crystal, symmetry, case, theory, remark, result, measured
GeS₂, No. 14, -, HSE06+D3(BJ), -, lowest optical-branch frequency at the BZ center (negative for an imaginary mode) 64.92 1/cm, -
WTaSe₃Te, No. 156, -, r²SCAN+D3(BJ), -, formation energy from the elements -0.6 eV/atom, -
CoSc₃, No. 194, -, PBEsol+DMFT, -, largest paramagnetic-state d-shell local moment at long times 0.176 μ_B; largest equal-time local magnetic moment of any d shell 1.485 μ_B; effective mass enhancement 1.100, -
HfO₂, No. 29, -, HSE, -, theoretical lowest direct bandgap 6.298 eV, HfO2 (phase not stated): smallest direct gap = 5.9 eV
CsScCdI6, P312, -, LDA, -, average volume per atom 44 Å³ per atom, -
BiCsSTe, No. 160, -, SevenNet-l3i5 (machine-learned potential), -, formation energy from the elements -0.7 eV/atom, -
Zn₃RuFe₂, No. 123, -, AM05, doubtful: it includes the strain energy of another functional's geometry, formation energy from the elements 0.1 eV/atom, -
AsF₄, No. 1, at p = 6 GPa, DD-r²SCANH+SOC, -, theoretical lowest direct bandgap 8.984 eV, -
CuMgTeF, No. 129, -, SCAN+rVV10, -, formation energy from the elements -1.5 eV/atom, -
SnB₂O₃F₂, No. 157, -, HSE, -, theoretical VBM–CBM gap 5.8 eV, "band gap = 5.1 eV (powder, UV-vis reflectance)"
Mg₂Si₂PSb₃, No. 5, -, r²SCAN, doubtful, average ε∞ 10.49; orientationally averaged refractive index in the long-wavelength limit 3.240, -
AlCo₂Cr, No. 225, "(001) biaxial strain, ε = +2%", optB88-vdW, -, theoretical VBM–CBM gap 0.0 eV, "unstrained AlCo2Cr (L2_1, Fm-3m): band gap = 0 eV (metallic, no gap)"
L12 Pt3Ag, Pm-3m, -, HSE, -, lowest optical-branch frequency at the BZ center (negative for an imaginary mode) 124.2 1/cm, -
CaRhSi3, I4mm, on the lattice of CaRhGe3, GGA-PBEsol, -, "bulk resistivity × MFP, c direction 14.20 10⁻¹⁶ Ω m²", -
MgIrAgAl, F-43m, -, GGA-PBEsol, -, elastic Debye temperature θD 295.2 K, -
Sn3Pb2Si3, Amm2, -, LDA, without LO-TO splitting, highest Γ-point phonon frequency 397 1/cm, -
GaCuC₄N₄, No. 215, -, GGA-PBEsol, -, ε(0) 3, -
TeSe7O18, R3, -, HSE06+D3(BJ), doubtful: it includes the strain energy of another functional's geometry, ΔH_mix relative to Te₄O₉ (R3̄) and Se₄O₉ (R3̄) -42.76 meV atom⁻¹, -
AlScYZn, No. 216, -, rSCAN, -, formation energy from the elements -0.4 eV/atom, -
Co₃WTi₄, No. 123, -, r²SCAN, -, average volume per atom 14 Å³ per atom, -
Ti₅Rh₄Ru, No. 123, -, SevenNet-0 (machine-learned potential), doubtful: it relaxed to a cell whose proportions differ from the given one's by over 8%; without LO-TO splitting, highest Γ-point phonon frequency 219 1/cm, -
BaAg2Sn3, P6/mmm, -, GGA-PBEsol, -, formation energy from the elements -0.3 eV/atom, -
NbS, No. 221, -, GGA-PBEsol, -, average volume per atom 18 Å³ per atom, NbS (P-6m2): volume = 15.55 Å³/atom (diffraction)
MgSc3C, Pm-3m, -, HSE, doubtful: it includes the strain energy of another functional's geometry, formation energy from the elements -0.4 eV/atom, -